{"formula": "cubic FeTi", "sg": "Pm-3m", "xc": "HSE06+D3", "cell volume per atom [Å^3/atom]": 13.6, "measured": "volume 13.18 Å³/atom (diffraction)"}
{"formula": "monoclinic In4P6S18", "sg": "P21/c", "xc": "r²SCAN+rVV10", "cell volume per atom [Å^3/atom]": 22.5, "measured": "volume 22.39 Å³/atom (diffraction)"}
{"formula": "Ni2SiO4", "sg": "Fd-3m", "xc": "r²SCAN+D3", "a-axis length [Å]": 8.022, "measured": "a = 8.044 Å (single crystal, 296 K, single-crystal X-ray diffraction at 23 C)"}
{"formula": "YbB6", "sg": "Pm-3m", "xc": "HSE06, corrected for spin-orbit coupling", "theoretical E_gap [eV]": 0.00, "measured": "band gap 0.3 eV (approximate, B 2p to Yb 5d)"}
{"formula": "rhombohedral BiFeO3", "sg": "R3c", "xc": "revTPSS, Reuss's bound, as under hydrostatic pressure", "bulk modulus K [GPa]": 112, "measured": "bulk modulus 100 GPa (powder, synchrotron XRD in a diamond anvil cell at room temperature)"}
{"formula": "trigonal Zn2CaP2", "sg": "P-3m1", "case": "r2SCAN-optimized structure", "xc": "DFT-HSE06", "theoretical minimum direct energy gap [eV]": 1.94}
{"formula": "β′-AlTiNi2", "xc": "revPBE", "a-axis length [Å]": 5.934, "measured": "a = 5.86 Å (L2_1)"}
{"formula": "monoclinic AlCaSiN3", "sg": "Cc", "xc": "r²SCAN-L", "a-axis length [Å]": 9.839, "lattice constant b [Å]": 5.642, "unit cell dimension c [Å]": 5.035, "unit-cell angle β [deg]": 90.13}
{"formula": "wurtzite CdSe", "xc": "DFT-HSE06", "bulk modulus K [GPa]": 50, "measured": "bulk modulus 53 GPa (wurtzite)"}
{"formula": "δ-MoN", "sg": "P63mc", "xc": "vdW-DF3-opt2", "a-axis length [Å]": 5.716, "unit cell dimension c [Å]": 5.648, "measured": "a = 5.725, c = 5.608 Å (hexagonal, superstructure cell with doubled axes)"}
{"formula": "ThMn12-type Be12Ti", "xc": "LAK", "a-axis length [Å]": 7.333, "unit cell dimension c [Å]": 4.167, "measured": "a = 7.376, c = 4.2 Å (powder, 303 K, X-ray diffraction)"}
{"formula": "BaFeF4", "sg": "Cmc21", "xc": "RPBE", "electronic contribution to the dielectric constant": 2.59}
{"formula": "dioptase (CuSiO3·H2O)", "xc": "B3LYP", "cell volume per atom [Å^3/atom]": 10.2, "measured": "volume 9.34 Å³/atom (diffraction)"}
{"formula": "rock-salt LaTe", "sg": "Fm-3m", "xc": "PBE0", "bulk modulus K [GPa]": 61, "measured": "bulk modulus 60.6 GPa"}
{"formula": "Cu", "xc": "optB88-vdW", "longitudinal acoustic velocity (vL) [km s⁻¹]": 4.79, "transverse sound speed cT [km s⁻¹]": 2.32, "Debye temperature θD [K]": 334, "measured": "longitudinal speed of sound 4.76 km/s (293 K, ultrasonic), transverse speed of sound 2.27 km/s (approximate), Debye temperature 315 K (3-layer polytype, calorimetric, Debye curve matched to heat capacity at half of 3R)"}
{"formula": "Mg2Si", "sg": "Fm-3m", "case": "on the r2SCAN structure", "xc": "QSGW", "theoretical E_gap [eV]": 0.88, "measured": "band gap 0.77 eV (cubic)"}
{"formula": "otavite (CdCO3)", "xc": "HSEsol", "theoretical minimum direct energy gap [eV]": 5.64}
{"formula": "Mg10Si3O14(OH)4", "sg": "Pnn2", "xc": "PBE0", "theoretical E_gap [eV]": 7.86}
{"formula": "kagome-staircase V2Ni3O8", "xc": "DFT-r2SCAN", "elastic constant C33 [GPa]": 243, "elastic constant C44 [GPa]": 65.7, "elastic constant C66 [GPa]": 69.7}
{"formula": "1:2 ordered perovskite Nb2MgBa3O9", "xc": "revPBE", "low-frequency dielectric constant": 79.3, "measured": "static permittivity 32 (perovskite, ceramic, 2 mol% Mn added, at 9.9 GHz)"}
{"formula": "orthorhombic InBa2SbSe5", "sg": "Cmc21", "xc": "DFT-HSE06", "a-axis length [Å]": 4.292, "lattice constant b [Å]": 19.189, "unit cell dimension c [Å]": 13.240, "measured": "a = 4.305, b = 18.968, c = 13.034 Å (153 K, X-ray diffraction, on the paper's own axes)"}
{"formula": "Ca3WO6", "sg": "P21/c", "xc": "BLYP", "a-axis length [Å]": 5.622, "lattice constant b [Å]": 5.895, "unit cell dimension c [Å]": 9.889, "unit-cell angle β [deg]": 124.44, "measured": "a = 5.54, b = 5.79 Å (powder XRD, on the paper's own axes)"}
{"formula": "orthorhombic BaV2O6·H2O", "sg": "P212121", "xc": "r²SCAN0", "a-axis length [Å]": 7.354, "lattice constant b [Å]": 8.946, "unit cell dimension c [Å]": 9.795}
{"formula": "rhombohedral Sn2LiAs2", "sg": "R-3m", "xc": "MS2", "ΔHf [eV per atom]": -0.26}